First-principles data

## trigonal PbTa4C4Sn (P3m1, trigonal)
MACE-MPA-0 (machine-learned potential) results
V/N: 16.7 Å3/atom

## monoclinic Hf2ZrGeO8 (P2, monoclinic)
PBE results
V/N: 13.5 Å3/atom

## SnSe (P4/nmm)
rev-vdW-DF2 results
V/N: 27.5 Å3/atom
experiment: SnSe (Fm-3m): volume = 27.27 Å³/atom (diffraction)

## WMoN2 (P-6m2)
PET-OMAD-S (machine-learned potential) results
V/N: 9.9 Å3/atom